According to DFT-LDA, the (0001) facet of Cu3In2 intermetallic in #164 (film 5.4 angstroms in thickness) has a calculated band gap of 0.00 eV.
According to GW (G0W0 from r2SCAN), the (111) facet of rubidium zirconium bromide (Rb2ZrBr6) in #225 (film 12.3 angstroms in thickness) has a calculated band gap of 5.75 eV.
According to HSE06 hybrid DFT, the (101) facet of gold silver sulfide (AuAg2S2) in #139 (film 7.2 angstroms in thickness) has a calculated band gap of 0.00 eV.
According to SCAN+rVV10, IrCs2Cl4I2 in #139 has a calculated band gap of 0.00 eV.
According to HSE06 hybrid DFT, Hf5TiRh4 intermetallic in #123 has a calculated band gap of 0.00 eV.
At the GGA-PBEsol level, the (100) surface of Cu8Al3 in C2/m (4.0 Å film) shows a calculated band gap of 0.00 eV.
At the HSE06 hybrid DFT level, the (110) surface of Co3GaAl2 in P4/mmm (4.0 Å film) shows a calculated band gap of 0.00 eV.
According to LAK, the (110) facet of CsK2Sb (cesium potassium antimonide) in #225 (film 9.1 angstroms in thickness) has a calculated band gap of 0.28 eV. As measured, bulk CsK2Sb (Fm-3m) has a band gap of 1.0 eV.
At the vdW-DF3-opt1 level, Ru (ruthenium) shows a calculated band gap of 0.00 eV. In experiments on it, the band gap is 0 eV (a metal, no gap).
According to evGW0@r2SCAN, In4Al4PNAs6 in I-42m has a calculated band gap of 1.04 eV.
According to TASK, β-silicon nitride in #176 has a calculated band gap of 6.02 eV. Experiment gives Si3N4 (amorphous) a band gap of 5.0 eV (298 K).
According to HSE06 hybrid DFT, a thin (100)-oriented layer of SrCa2Zn2 intermetallic (film thickness ~9 Å, plane indexed on the ordered lattice, Mg replacing the outermost Ca atoms) has a calculated band gap of 0.00 eV.
According to HISS+SOC, BaMgAuGa2 intermetallic in #44 has a calculated band gap of 0.00 eV.
According to HSE06 hybrid DFT, Ge2SnClF7 in #8 has a calculated band gap of 4.48 eV.
According to r2SCAN meta-GGA, the (110) facet of Mn2ZnGa intermetallic in #225 (film 6.2 angstroms in thickness) has a calculated band gap of 0.00 eV.
At the PBEsol+DMFT level, Mn3Fe4 intermetallic in #139 shows a calculated band gap of 0.00 eV.
According to GGA-PBEsol, the (001) facet of yttrium nickel phosphide (YNi4P2) in #136 (film 5.3 angstroms in thickness) has a calculated band gap of 0.00 eV.
According to WC, the (100) surface of Zr2Ag3 in P4/nmm (7.0 Å film) has a calculated band gap of 0.00 eV.
According to HISS, the (010) facet of vanadium nickel phosphide (V4Ni2P3) in #38 (film 10.5 angstroms in thickness) has a calculated band gap of 0.00 eV.
At the HSE06 hybrid DFT level, Ni4Br5Cl3 in #1 shows a calculated band gap of 2.14 eV.
At the r2SCAN meta-GGA level, the (100) surface of GaAl4As4Sb in I-4m2 (8.2 Å film) shows a calculated band gap of 1.10 eV.
At the GGA-PBEsol level, copper cadmium indium selenide (Cu2CdIn2Se5) in #8 shows a calculated band gap of 0.00 eV.
According to HSE12s, the (001) facet of strontium zinc oxide (Sr2ZnO3) in #15 (film 11.8 angstroms in thickness) has a calculated band gap of 3.73 eV.
According to HSE06+D3, a sheet of CuB2C8N8 in C2/m (1 layer) has a calculated band gap of 4.64 eV.